DFT results

V2PdBaK2O8 (P-1) / HSE / calculated direct gap E_g^dir: 3.63 eV / calculated E_g (with SOC): 3.37 eV
Zn2HgRb2GeTe6 (C2/c) / HSE / calculated direct gap E_g^dir: 0.84 eV
AlNaK6GeO7 (P213) / HSE / calculated direct gap E_g^dir: 3.92 eV / D_calc: 2.77 g/cc / energy relative to the most stable decomposition products: 84 meV atom⁻¹
ScLuO3 (P63cm) / PBE0 / calculated direct gap E_g^dir: 5.49 eV / calculated E_g (with SOC): 5.47 eV / D_calc: 6.87 g/cc / energy relative to the most stable decomposition products: 43 meV atom⁻¹
AlSrGeBO6 (P21/c) / HSE / calculated direct gap E_g^dir: 5.99 eV
Si15As11 (P2/m) / HSE / calculated direct gap E_g^dir: 1.62 eV
MoO3·H2O (P1) / HSE / calculated direct gap E_g^dir: 4.64 eV / calculated E_g (with SOC): 3.44 eV
ScIrSe3 (Pna21) / HSE / calculated direct gap E_g^dir: 1.20 eV
NbBO4 (I41/amd) / HSE / calculated direct gap E_g^dir: 4.27 eV
Y4Ba3O9 (R-3c) / r²SCAN / calculated direct gap E_g^dir: 4.52 eV; vs lab value: Y4Ba3O9 (R3): band gap = 5.59 eV (powder, diffuse reflectance)
Mg2Li2NaKSi2S8 (Pca21) / r²SCAN+rVV10 / calculated direct gap E_g^dir: 4.10 eV
Rb8Ge4Sb4O3S13I4 (P1) / HSE / calculated direct gap E_g^dir: 2.88 eV
MgBe3GeN4 (P3m1) / r²SCAN / calculated direct gap E_g^dir: 1.76 eV
Al2SiB2 (Pnma) / HSE / calculated direct gap E_g^dir: 0.42 eV
SrIn2SnO6 (R3) / HSE / calculated direct gap E_g^dir: 3.07 eV / calculated E_g (with SOC): 2.90 eV / D_calc: 6.69 g/cc / energy relative to the most stable decomposition products: 75 meV atom⁻¹
TaHf2O2N3 (Cmcm) / HSE / calculated direct gap E_g^dir: 3.02 eV / calculated E_g (with SOC): 3.03 eV
GaS (R-3m) / HSE06+D3 / calculated direct gap E_g^dir: 2.58 eV / D_calc: 4.04 g/cc / energy relative to the most stable decomposition products: 6 meV atom⁻¹; vs lab value: GaS (3-layer polytype, R-3m): band gap = 2.55 eV (film, room-temperature photoluminescence); GaS (hexagonal, P63/mmc): density = 3.75 g/cm³
AlLi2BTe4 (Pc) / B3LYP / calculated direct gap E_g^dir: 3.28 eV / calculated E_g (with SOC): 2.77 eV / D_calc: 4.18 g/cc
InMgSbSe (Pmn21) / HSE / calculated direct gap E_g^dir: 1.21 eV
CoVO4 (P43) / r²SCAN+U / calculated direct gap E_g^dir: 1.52 eV
CuYTe2 (P3m1) / r²SCAN / calculated direct gap E_g^dir: 1.66 eV / calculated E_g (with SOC): 0.61 eV; vs lab value: CuYTe2 (low-temperature trigonal, P-3m1): band gap = 0.6 eV (ceramic)
CaV4O11 (C2/m) / HSE / calculated direct gap E_g^dir: 3.50 eV
PdK2P2 (Cmcm) / HSE / calculated direct gap E_g^dir: 1.88 eV
Ta7AlO19 (C2/m) / HSE / calculated direct gap E_g^dir: 4.30 eV / D_calc: 7.35 g/cc / energy relative to the most stable decomposition products: 12 meV atom⁻¹
CaGeO3 wollastonite (P-1) / r²SCANh / calculated direct gap E_g^dir: 5.36 eV / D_calc: 3.71 g/cc / energy relative to the most stable decomposition products: 10 meV atom⁻¹; vs lab value: density = 3.75 g/cm³ (wollastonite type)
KGaSe2 (I-4m2) / HSE06+D3 / calculated direct gap E_g^dir: 2.36 eV / calculated E_g (with SOC): 2.10 eV / D_calc: 4.44 g/cc / energy relative to the most stable decomposition products: 51 meV atom⁻¹
GaNaK2H2F4 (I4/mmm) / HSE / calculated direct gap E_g^dir: 6.94 eV / calculated E_g (with SOC): 6.94 eV
RuFeP8 (C2) / HSE / calculated direct gap E_g^dir: 2.05 eV
Zn2SiS2 (R3m) / r²SCAN / calculated direct gap E_g^dir: 1.71 eV
InSeCl (Pnnm) / HSE06+D3 / calculated direct gap E_g^dir: 2.73 eV / D_calc: 4.65 g/cc; vs lab value: InSeCl (CdCl2 type, R-3m): density = 4.52 g/cm³ (experimental density, not X-ray)
VTiO3 (R-3) / HSE / calculated direct gap E_g^dir: 1.66 eV
HfCu3Te3I (R3m) / HSE / calculated direct gap E_g^dir: 2.26 eV